DFT results

r²SCAN gives In₂PSb in R3m, #160 (-1.5% [0001] uniaxial strain) a volume of 30.1 Å³ per atom.

PBE+U gives CsGeVO₄ in Pnma, #62 a volume of 19.9 Å³ per atom.

PBEsol gives hexagonal-diamond Ge in P63/mmc (+1.5% biaxial strain in the (0001) plane) a volume of 23.5 Å³ per atom. In the lab, unstrained Ge (Fd-3m) shows a volume of 22.64 Å³/atom (298 K, diffraction).

GFN1-xTB (tight binding) gives ReMoW₂S₈ in P3m1, #156 (remark: doubtful: it relaxed to a cell whose proportions differ from the given one's by over 8%) a volume of 17.3 Å³ per atom.

r²SCAN gives zinc blende CdTe in F4̄3m, #216 a volume of 35.0 Å³ per atom. In the lab, it shows a volume of 34.01 Å³/atom (diffraction).

SevenNet-l3i5 (machine-learned potential) gives GeSb₂Te₄ in R3̄m, #166 a volume of 30.6 Å³ per atom.

RPBE predicts that ZnCoTe₂ in P3̄m1, #164 has a volume of 21.2 Å³ per atom.

PBE+D3(BJ) predicts that AgLi₃ in I4/mmm, #139 has a volume of 15.4 Å³ per atom.

PBE predicts that Mo₂W₃ in Fmmm, #69 has a volume of 16.0 Å³ per atom.

PET-OMat-S (machine-learned potential) predicts that Ti₂ZrHfBa₄O₁₂ in I4/mmm, #139 (ε_biax = +0.5% in the (001) plane) has a volume of 14.2 Å³ per atom.

r²SCAN gives Co₇Hf₄Ge₆ in Im3̄m, #229 a volume of 13.8 Å³ per atom.

r²SCAN predicts that BiK₃Cl₆ in Fm3̄m, #225 has a volume of 35.4 Å³ per atom.

PET-OMat-S+D3(BJ) (machine-learned potential) gives TiSi₂O₆ in C222, #21 a volume of 15.8 Å³ per atom.

PBE+D3(BJ) predicts that B₄NPAs₂ in Pmm2, #25 has a volume of 14.8 Å³ per atom.

PW91 gives CrNaSe₂ in R3̄m, #166 a volume of 21.0 Å³ per atom. Experiment gives it a volume of 20.34 Å³/atom (4 K, diffraction).

PBE gives Fe5Co4Pt in P4/mmm a volume of 12.0 Å³ per atom.

PBE+U gives Tl₄NiGd in Cmcm, #63 a volume of 24.7 Å³ per atom.

RPBE+SOC gives CuAu-ordered Ga₂SbAs in P4̄m2, #115 (ε_biax = +0.5% in the (001) plane) a volume of 27.9 Å³ per atom.

AM05 gives Mg₂SeTe in R3m, #160 a volume of 30.6 Å³ per atom.

LDA gives Mn₂Sc in P6₃/mmc, #194 a volume of 12.9 Å³ per atom.

PBE gives Al₂Ga₂InAs₅ in Cm, #8 (ε_biax = +2% in the (001) plane) a volume of 25.3 Å³ per atom.

PET-OMat-S (machine-learned potential) gives Pb₃F₅I in Cmc2₁, #36 (under 3 GPa pressure) a volume of 19.5 Å³ per atom.

PBE predicts that W₂ZnCdO₈ in P2, #3 (+2.4% [100] uniaxial strain) has a volume of 12.4 Å³ per atom.

PBE gives Hf2GeSiO8 in I-4 (+1.5% biaxial strain in the (110) plane) a volume of 10.4 Å³ per atom.